DFT-r2SCAN gives NiAs-type IrSn an energy of formation of -0.3 eV/atom.

DFT-r2SCAN predicts that CmGe₂₆Si₂₆P [R3m] has an energy of formation of 0.0 eV/atom.

DFT-r2SCAN gives Al₅Re₃Sm₄ [C222₁] an energy of formation of -0.4 eV/atom.

DFT-r2SCAN gives As₂Cd₃GeS₂ [P-4m2] an energy of formation of -0.4 eV/atom.

r2SCAN+rVV10 gives TlBi15O8F32 [P1] an energy of formation of -2.4 eV/atom.

DFT-r2SCAN predicts that NiAu30ZnTl16As4P28 [Pm] has an energy of formation of -0.2 eV/atom.

r2SCAN+U predicts that HfMgMnO₄ [P4₁22] has an energy of formation of -3.1 eV/atom.

DFT-r2SCAN gives Be₄N₄Zr [I4/m] an energy of formation of -1.2 eV/atom.

DFT-HSE06 gives Cu₂NiSn [F-43m] an energy of formation of -0.1 eV/atom. In experiments on Cu2NiSn (alloy, Fm-3m), the formation enthalpy is -56.39 kJ/mol (298 K, tin solution drop calorimetry).

DFT-r2SCAN predicts that Be₂Cu₃SiTh₃ [P-62m] has an energy of formation of -0.2 eV/atom.

r2SCAN+rVV10 gives CaSe₂Zn [P3m1] an energy of formation of -1.4 eV/atom.

r2SCAN+D4 gives ThHf2S6 [P-31m] an energy of formation of -1.9 eV/atom.

vdW-DF3-opt2 predicts that AlGeTe [R-3m] has an energy of formation of -0.3 eV/atom.

DFT-r2SCAN predicts that O₇Po₂Y₂ [Fd-3m] has an energy of formation of -2.3 eV/atom.

optB86b-vdW gives CaTe₂Tl₂ [R-3m] an energy of formation of -0.8 eV/atom.

r2SCAN+rVV10 predicts that SnTe5 [P2/m] has an energy of formation of -0.1 eV/atom.

DFT-r2SCAN predicts that NaO₁₀Tl₇U₂ [P1] has an energy of formation of -1.9 eV/atom.

DFT-r2SCAN predicts that Ta2B2Bi [Pmmn] has an energy of formation of -0.5 eV/atom.

DFT-r2SCAN predicts that AlBeFe [C2] has an energy of formation of -0.1 eV/atom.

DFT-r2SCAN predicts that Ta3VSb12O32 [P1] has an energy of formation of -1.9 eV/atom.

DFT-r2SCAN predicts that As₃Sc₇Se [P4/nmm] has an energy of formation of -1.2 eV/atom.

DFT-r2SCAN predicts that N₃Sc₂Ta [P6₃/mmc] has an energy of formation of -2.0 eV/atom.

DFT-r2SCAN predicts that Cu₂O₄TiZn [P2/m] has an energy of formation of -1.8 eV/atom.

r2SCAN+rVV10 predicts that AlPSeZn [R3m] has an energy of formation of -0.8 eV/atom.